Compound	Symmetry	Case	Theory	Result	measured
monoclinic ScGa2Al3N6	Cm, #8	V_N^{0} (site 2 of 6), 36 atoms per supercell	r2SCAN+rVV10	calculated largest Eg near the Fermi energy 1.916 eV; calculated energy of the lowest unoccupied state relative to the highest occupied state 0.000 eV	-
orthorhombic Ta2O5	Cmmm, #65	P_O (site 3 of 3), doped with 10% phosphorus	HSE06@PBE	calculated largest Eg near the Fermi energy 1.821 eV; calculated energy of the lowest unoccupied state relative to the highest occupied state 1.821 eV; total magnetic moment per cell 1 μ_B; largest on-site spin moment 0.312 μ_B	undoped Ta2O5 (phase not stated): band gap 4.0 eV (approximate)
wurtzite AlN	P63mc	-	PBE0	calculated largest Eg near the Fermi energy 6.148 eV; calculated energy of the lowest unoccupied state relative to the highest occupied state 6.148 eV	band gap 5.9 eV (hexagonal, 293 K)
trigonal ZrSn2S4Se2	P3m1, #156	-	DFT (LDA)	calculated largest Eg near the Fermi energy 0.379 eV; calculated energy of the lowest unoccupied state relative to the highest occupied state 0.379 eV	-
monoclinic Ge2SiN4	Cc, #9	-	DFT (LDA)	calculated largest Eg near the Fermi energy 2.311 eV; calculated energy of the lowest unoccupied state relative to the highest occupied state 2.311 eV	-
monoclinic Ga3Al2As5	Cm, #8	-	DFT-r2SCAN	calculated largest Eg near the Fermi energy 1.268 eV; calculated energy of the lowest unoccupied state relative to the highest occupied state 1.268 eV	Al0.40Ga0.60As (alloy, F-43m): band gap 1.92 eV (film, 296 K, band-edge photoluminescence peak energy, composition by AES)
cubic Na3CaYSe4	P-43m, #215	-	DFT-HSE06	calculated largest Eg near the Fermi energy 3.480 eV; calculated energy of the lowest unoccupied state relative to the highest occupied state 3.480 eV	-
monoclinic BaScO2I	C2/c, #15	Te_I, 1-in-6 replacement	HSE03	calculated largest Eg near the Fermi energy 2.341 eV; calculated energy of the lowest unoccupied state relative to the highest occupied state 0.656 eV; total magnetic moment per cell 1 μ_B; largest on-site spin moment 0.618 μ_B	-
rhombohedral ZnCdC2O6	R-3, #148	C_i^{0}, 40 atoms per supercell	PBE0@PBE	calculated largest Eg near the Fermi energy 4.543 eV; calculated energy of the lowest unoccupied state relative to the highest occupied state 4.543 eV	-
calcite-type CrBO3	-	Cr_B^{0}, 40 atoms per supercell	DFT-PBEsol	calculated largest Eg near the Fermi energy 0.539 eV; calculated energy of the lowest unoccupied state relative to the highest occupied state 0.487 eV	-
tetragonal Ga2Te5	I4/m, #87	V_Te^{0} (3-fold site), 28 atoms per supercell	MS2	calculated largest Eg near the Fermi energy 0.896 eV; calculated energy of the lowest unoccupied state relative to the highest occupied state 0.896 eV	Ga2Te5 (I4/m): smallest direct gap 1.36 eV (film, optical absorption corrected for scattering)
cubic SrTiO3	Pm-3m	-	DFT-HSE06	calculated largest Eg near the Fermi energy 3.331 eV; calculated energy of the lowest unoccupied state relative to the highest occupied state 3.331 eV	band gap 3.2 eV (powder, photoelectrochemical photocurrent spectrum)